formula; symmetry; case; method; remark; result; experiment
rhombohedral GdAlO3; #167; ε_[1-100] = +3%, uniaxial; GGA-PBE; doubtful: the cells may differ in a second way, such as a distortion that only some of them made, so their differences needn't come from the stated change; cell volume per atom 10.7 Å^3/atom; unstrained GdAlO3 (Pnma): volume = 10.38 Å³/atom (295 K, diffraction)
monoclinic AgInSn; #8; (010) in-plane biaxial strain of +1%; RPBE; doubtful; mean Fermi speed 10.02 10⁵ m/s; -
V2W3; C2/m; +3.6% uniaxial strain along [001], other dimensions held; LAK; -; DOS near E_F (about ±0.2 eV) 0.645 states/eV per atom; -
cubic ScLiSn; #216; -; PET-MAD-S 1.6 (machine-learned potential); -; lowest optical-branch frequency at the BZ center (negative for an imaginary mode) 170.2 cm^-1; -
RhPt2; Immm; -; GGA-PBE; -; formation energy from the elements -0.01 eV/atom; -
orthorhombic MnVO4; #74; -; PBE+U; -; "length of lattice vector a 5.849 angstrom; cell length b 6.320 angstrom; length of lattice vector c 7.195 angstrom"; -
cubic B4SbP3; #215; -; GGA-PBE; -; hole effective mass m_h* harmonically averaged over directions 0.292 m_0; -
monoclinic Ta5NbN6; #8; -; PET-MAD-S 1.6 (machine-learned potential); without LO-TO splitting; highest-frequency Γ mode without LO–TO splitting 701 cm^-1; -